| crystal | space group | case | experiment | functional | remark | result |
|---|---|---|---|---|---|---|
| LiSr2AgO4 | P4/mmm | +3% uniaxial strain along [001], other dimensions held | - | HSE06 | - | theoretical lowest direct band-gap energy E_dir 2.466 eV; energy difference ΔE with respect to the unstrained lattice 6.297 meV per atom; uniaxial stress (+ tensile, − compressive) 4.768 GPa |
| BaClBr | No. 129 | - | - | PBEsol | - | static k value 7.9 |
| tin silicide Sn₇Si | No. 160 | biaxial ε_∥ = +1.5%, (112̄0) plane | - | PBEsol | without LO-TO splitting | ω_max(Γ) 304 cm⁻¹ |
| cobalt fluoride CoF₃ | No. 167 | - | - | r2SCAN+rVV10 | - | net magnetization 1.00 μB per atom |
| InGaN2 | R-3m | - | In0.5Ga0.5N (alloy, wurtzite, P63mc): band gap = 1.75 eV (film, 295 K, optical absorption) | LDA | - | theoretical band gap E_g 0.52 eV |
| CsCl-type AuMg | - | - | volume = 17.31 Å³/atom (diffraction) | PBEsol+D3(BJ) | - | volume per atom 16.5 Å3/atom |
| MgHg₂TeSSe | No. 4 | - | - | PET-MAD-S 1.6 (machine-learned potential) | - | lowest ω_opt(Γ) (< 0 if imaginary) 21.82 cm⁻¹ |
| calcium lanthanum zirconium oxide CaLa₂ZrO₆ | No. 146 | - | - | PBEsol | - | lowest ω_opt(Γ) (< 0 if imaginary) 117.0 cm⁻¹; average electronic part of the relative permittivity 4.570; mean long-wavelength refractive index 2.138; double refraction (n_e − n_o) -0.061 |